Computed values

According to DFT-PBEsol, MnFe2Rh (I4/mmm) (remark: doubtful: the run may have ended in a false, metastable or unconverged electronic or spin state) has a magnetic moment of 0.0 μB per atom. According to DFT (LDA), Heusler MnCo2Si (Fm-3m) has a magnetic moment of 1.2 μB per atom. As measured, MnCo2Si (Fm-3m) has a saturation moment per atom of 1.268 μB (L2_1 full Heusler, 4 K, neutron diffraction). According to N12, CuNiO2 (Pmmm) has a magnetic moment of 0.0 μB per atom. At the hybrid DFT (HSE06) level, PdFeOTe (P4/nmm) (uniaxial ε_[110] = -1.5%, ε⊥ = 0) (remark: doubtful: it relaxed to a cell whose proportions differ from the given one's by over 8%) shows a magnetic moment of 1.1 μB per atom. At the optB88-vdW+SOC level, Y3Fe2Zn (P4/mmm) shows a magnetic moment of 0.3 μB per atom. According to DFT-PBEsol, Sc2HfVO (P4/mmm) (remark: not the ground state) has a magnetic moment of 0.2 μB per atom. According to PBEsol+SOC, orthorhombic CuGeO3 ((001) biaxial strain, ε = -0.5%) (remark: not the ground state) has a magnetic moment of 0.2 μB per atom. According to DFT (r2SCAN), FeGa2S4 (P-42m) (remark: not the ground state) has a magnetic moment of 0.6 μB per atom. According to DFT (r2SCAN), stannite Cu2MnSnSe4 (I-42m) (+2% biaxial (001) strain at constant perpendicular cell length) has a magnetic moment of 0.6 μB per atom. According to PBEsol+SOC, SnVAsO6 (P312) (remark: not the ground state) has a magnetic moment of 0.2 μB per atom. According to r²SCAN+rVV10, NaRuF6 (R-3) ((0001) biaxial strain, ε = -0.5%) has a magnetic moment of 0.4 μB per atom. At the AM05 level, RbFeO6Cl (P312) shows a magnetic moment of 0.2 μB per atom. According to r²SCAN+rVV10, Fe3GaGe2 (Cmmm) has a magnetic moment of 1.0 μB per atom. According to PBEsol+U, ZnCrF6 (R-3) (uniaxial ε_[0001] = +2.4%, ε⊥ = 0) has a magnetic moment of 0.2 μB per atom. According to PBEsol+SOC, Hf2Cu3Ga (R-3m) (remark: doubtful: a missing or small moment may come from starting with too little spin, or none) has a magnetic moment of 0.0 μB per atom. According to SOGGA, FeAs2O (Pmc21) (uniaxial ε_[100] = -3.6%, ε⊥ = 0) has a magnetic moment of 0.0 μB per atom. At the B1WC level, NiPtF6 (R-3) (-1.5% biaxial strain in the (10-10) plane) shows a magnetic moment of 0.2 μB per atom. Experiment gives unstrained NiPtF6 (LiSbF6 type, R-3) a saturation moment per atom of 0.136 μB (4.2 K, magnetization vs 1/H). At the hybrid DFT (HSE06) level, SrCu3O4 (Cmmm) (-0.5% uniaxial deformation along [010]) (remark: doubtful) shows a magnetic moment of 0.1 μB per atom. According to hybrid DFT (HSE06), Sc6AlFeO2 (Fm-3m) has a magnetic moment of 0.2 μB per atom. According to DFT (LDA), B2 TiCo ((110) biaxial strain, ε = +1%) has a magnetic moment of 0.0 μB per atom. According to optB86b-vdW, TiMnIrNi (Pmmm) (remark: not the ground state) has a magnetic moment of 0.9 μB per atom. At the hybrid DFT (HSE06) level, ScCuMnGe2 (I-4m2) shows a magnetic moment of 0.8 μB per atom. At the WC level, Mo2Mn3Si (R-3m) shows a magnetic moment of 0.7 μB per atom. At the DFT-PBEsol level, Heusler GdCu2In shows a magnetic moment of 1.8 μB per atom.